Crystal	Symmetry	Case	Functional	Remark	Result	measured
tetragonal bismuth titanate	-	at 5 GPa	PBEsol	-	strong optical absorption onset E_onset at 10 μm⁻¹ 3.150 eV; reflectance (589 nm) 26.26 %; optical constant n at 589 nm 3.102; k at 589 nm 0.000; optical constant n at 193 nm 2.425; k at 193 nm 2.307	Bi4Ti3O12 (phase not stated) at ambient pressure: refractive index = 2.6725 (at 589 nm)
4H-zinc sulfide	P6_3mc	-	DD-PBE0	-	strong optical absorption onset E_onset at 10 μm⁻¹ 4.652 eV; reflectance (589 nm) 16.50 %; optical constant n at 589 nm 2.368; k at 589 nm 0.000; optical constant n at 193 nm 3.119; k at 193 nm 1.304	ZnS (phase not stated): refractive index = 2.356 (298 K)
ScAg2SbS4	P2/m	-	PBE0	-	strong optical absorption onset E_onset at 10 μm⁻¹ 2.841 eV; reflectance (589 nm) 31.34 %; optical constant n at 589 nm 3.544; k at 589 nm 0.000; optical constant n at 193 nm 1.686; k at 193 nm 2.589	-
perovskite yttrium scandate	-	-2% [001] uniaxial strain	GW (G₀W₀@r²SCAN)	-	strong optical absorption onset E_onset at 10 μm⁻¹ 7.176 eV; reflectance (589 nm) 10.66 %; optical constant n at 589 nm 1.969; k at 589 nm 0.000; optical constant n at 193 nm 2.402; k at 193 nm 0.000	-
GeO8SiTi2	I-4m2	cell parameters taken from Zr2SiGeO8	HSE06	-	strong optical absorption onset E_onset at 10 μm⁻¹ 4.058 eV; reflectance (589 nm) 14.55 %; optical constant n at 589 nm 2.233; k at 589 nm 0.000; optical constant n at 193 nm 2.101; k at 193 nm 1.495	-
LiNCO	Pm	-	r²SCAN50	-	strong optical absorption onset E_onset at 10 μm⁻¹ 9.218 eV; reflectance (589 nm) 5.959 %; optical constant n at 589 nm 1.646; k at 589 nm 0.000; optical constant n at 193 nm 1.815; k at 193 nm 0.000	-
CuO3Y	Pbcm	-	HSE06	doubtful: the result may have an error that comes from the set-up or the analysis	strong optical absorption onset E_onset at 10 μm⁻¹ 2.969 eV; reflectance (589 nm) 20.18 %; optical constant n at 589 nm 2.631; optical constant n at 193 nm 1.544; k at 193 nm 0.507	-
epsilon-Bi2O3	Pccn	+2% uniaxial strain along [100]	r2SCAN	-	strong optical absorption onset E_onset at 10 μm⁻¹ 3.559 eV; reflectance (589 nm) 17.37 %; optical constant n at 589 nm 2.429; k at 589 nm 0.000; optical constant n at 193 nm 2.127; k at 193 nm 1.493	unstrained Bi2O3 (P21/c): refractive index = 2.48 (at 580 nm)
O6SrTeZr	P312	at 6 GPa	PBEsol	-	strong optical absorption onset E_onset at 10 μm⁻¹ 4.025 eV; reflectance (589 nm) 12.43 %; optical constant n at 589 nm 2.089; k at 589 nm 0.000; optical constant n at 193 nm 2.251; k at 193 nm 0.668	-
N8Si5Sn	Pm	applied [010]–[001] shear of +2.25%	HSE06	-	strong optical absorption onset E_onset at 10 μm⁻¹ 5.894 eV; reflectance (589 nm) 10.97 %; optical constant n at 589 nm 1.990; k at 589 nm 0.000; optical constant n at 193 nm 2.427; k at 193 nm 0.248	-
scheelite yttrium niobate	-	(001) biaxial strain, ε = +2%	PBEsol	-	strong optical absorption onset E_onset at 10 μm⁻¹ 4.173 eV; reflectance (589 nm) 16.82 %; optical constant n at 589 nm 2.391; k at 589 nm 0.000; optical constant n at 193 nm 2.572; k at 193 nm 0.941	-
Lu2Pt2O7	Fd-3m	-1.2% biaxial strain in the (111) plane	r2SCAN	-	strong optical absorption onset E_onset at 10 μm⁻¹ 3.224 eV; reflectance (589 nm) 22.60 %; optical constant n at 589 nm 2.813; k at 589 nm 0.000; optical constant n at 193 nm 1.911; k at 193 nm 1.258	-
MgLa2HfO6	R3	on the lattice of MgY2HfO6	DD-r²SCANH	-	strong optical absorption onset E_onset at 10 μm⁻¹ 7.481 eV; reflectance (589 nm) 11.62 %; optical constant n at 589 nm 2.034; k at 589 nm 0.000; optical constant n at 193 nm 2.429; k at 193 nm 0.000	-
chalcopyrite CdSnAs2	I-42d	+0.75% biaxial strain in the (110) plane	mTASK	-	strong optical absorption onset E_onset at 10 μm⁻¹ 1.807 eV; reflectance (589 nm) 36.05 %; optical constant n at 589 nm 3.776; k at 589 nm 0.899; optical constant n at 193 nm 1.702; k at 193 nm 2.243	unstrained CdSnAs2 (I-42d): refractive index = 3.7 (experimental value quoted from a compilation)
chalcopyrite-type CuN2P	-	(001) biaxial strain, ε = +2.4%	PBEsol	-	strong optical absorption onset E_onset at 10 μm⁻¹ 2.987 eV; reflectance (589 nm) 23.16 %; optical constant n at 589 nm 2.855; k at 589 nm 0.029; optical constant n at 193 nm 2.461; k at 193 nm 0.810	-
MgLi2SiS4	I-42m	on the lattice of MgLi2SiSe4	r2SCAN	-	strong optical absorption onset E_onset at 10 μm⁻¹ 4.248 eV; reflectance (589 nm) 12.82 %; optical constant n at 589 nm 2.115; k at 589 nm 0.000; optical constant n at 193 nm 2.272; k at 193 nm 1.116	-
CoCu2I4	Fmm2	(001) biaxial strain, ε = +1.5%	r2SCAN	-	strong optical absorption onset E_onset at 10 μm⁻¹ 1.295 eV; reflectance (589 nm) 14.96 %; optical constant n at 589 nm 2.082; k at 589 nm 0.542; optical constant n at 193 nm 2.540; k at 193 nm 1.113	-
γ-germanium nitride	-	-	r2SCAN	-	strong optical absorption onset E_onset at 10 μm⁻¹ 4.261 eV; reflectance (589 nm) 19.44 %; optical constant n at 589 nm 2.577; k at 589 nm 0.000; optical constant n at 193 nm 3.092; k at 193 nm 0.972	refractive index = 2.4 (Brillouin scattering combined with laser ultrasonics)
AgAlSe4Ti	I-4	-	PBEsol	-	strong optical absorption onset E_onset at 10 μm⁻¹ 1.585 eV; reflectance (589 nm) 35.27 %; optical constant n at 589 nm 3.432; k at 589 nm 1.251; optical constant n at 193 nm 1.779; k at 193 nm 1.683	-
GaIn6N8Sc	P3m1	-	SOGGA11-X	-	strong optical absorption onset E_onset at 10 μm⁻¹ 3.264 eV; reflectance (589 nm) 15.87 %; optical constant n at 589 nm 2.324; k at 589 nm 0.000; optical constant n at 193 nm 2.716; k at 193 nm 0.594	-
HfS3Se5Sn3	P3m1	(0001) biaxial strain, ε = +2%	HSE06	-	strong optical absorption onset E_onset at 10 μm⁻¹ 2.299 eV; reflectance (589 nm) 31.61 %; optical constant n at 589 nm 3.550; k at 589 nm 0.247; optical constant n at 193 nm 2.362; k at 193 nm 2.285	-
CaO6Pb2Zr	F-43m	cell parameters taken from CaTiPb2O6	revM11	-	strong optical absorption onset E_onset at 10 μm⁻¹ 10.32 eV; reflectance (589 nm) 8.487 %; optical constant n at 589 nm 1.822; k at 589 nm 0.000; optical constant n at 193 nm 1.965; k at 193 nm 0.000	-
antimonselite (antimony selenide)	-	-	r2SCAN	-	strong optical absorption onset E_onset at 10 μm⁻¹ 1.476 eV; reflectance (589 nm) 49.53 %; optical constant n at 589 nm 5.140; k at 589 nm 1.743; optical constant n at 193 nm 1.098; k at 193 nm 1.739	refractive index = 5.132 (at 633 nm, crystalline state, ellipsometry)
AgO8S2Sc	C2/m	-	PBEsol	-	strong optical absorption onset E_onset at 10 μm⁻¹ 4.893 eV; reflectance (589 nm) 8.087 %; optical constant n at 589 nm 1.795; k at 589 nm 0.000; optical constant n at 193 nm 1.920; k at 193 nm 0.287	-
LiNaRaSe4Sn	I-4	-2.4% equibiaxial strain in (001), other strain components zero	DD-r²SCANH	-	strong optical absorption onset E_onset at 10 μm⁻¹ 4.074 eV; reflectance (589 nm) 15.38 %; optical constant n at 589 nm 2.291; k at 589 nm 0.000; optical constant n at 193 nm 2.846; k at 193 nm 1.745	-
AlF14In2Sc3	Imm2	-	N12-SX	-	strong optical absorption onset E_onset at 10 μm⁻¹ 5.592 eV; reflectance (589 nm) 6.217 %; optical constant n at 589 nm 1.664; k at 589 nm 0.000; optical constant n at 193 nm 2.170; k at 193 nm 0.789	-
F6GaInPb	P312	cell parameters taken from InCdGaF6	PBEsol	-	strong optical absorption onset E_onset at 10 μm⁻¹ 3.206 eV; reflectance (589 nm) 11.07 %; optical constant n at 589 nm 1.998; k at 589 nm 0.000; optical constant n at 193 nm 1.605; k at 193 nm 0.592	-
gamma-TeO2	P212121	-	HSE06	-	strong optical absorption onset E_onset at 10 μm⁻¹ 4.692 eV; reflectance (589 nm) 11.66 %; optical constant n at 589 nm 2.037; k at 589 nm 0.000; optical constant n at 193 nm 2.152; k at 193 nm 0.956	TeO2 (phase not stated): refractive index = 2.26 (at 633 nm, circularly polarised light)
magnesium telluride	F-43m	-4.5% [111] uniaxial strain	TASK	-	strong optical absorption onset E_onset at 10 μm⁻¹ 5.417 eV; reflectance (589 nm) 12.21 %; optical constant n at 589 nm 2.074; k at 589 nm 0.000; optical constant n at 193 nm 3.340; k at 193 nm 2.081	-
strontium aluminate	P2_1	(010) biaxial strain, ε = -1%	HSE06	-	strong optical absorption onset E_onset at 10 μm⁻¹ 7.368 eV; reflectance (589 nm) 5.689 %; optical constant n at 589 nm 1.626; k at 589 nm 0.000; optical constant n at 193 nm 1.852; k at 193 nm 0.010	unstrained SrAl2O4 (P21): refractive index = 1.649 (at 589 nm, least principal value)
PbTiGeO5	C2/c	at 4 GPa	r2SCAN	-	strong optical absorption onset E_onset at 10 μm⁻¹ 3.061 eV; reflectance (589 nm) 18.27 %; optical constant n at 589 nm 2.493; k at 589 nm 0.000; optical constant n at 193 nm 2.131; k at 193 nm 1.131	-
K4NaLiB2P4	Cm	-	SCAN	-	strong optical absorption onset E_onset at 10 μm⁻¹ 2.669 eV; reflectance (589 nm) 20.15 %; optical constant n at 589 nm 2.629; k at 589 nm 0.000; optical constant n at 193 nm 1.696; k at 193 nm 1.209	-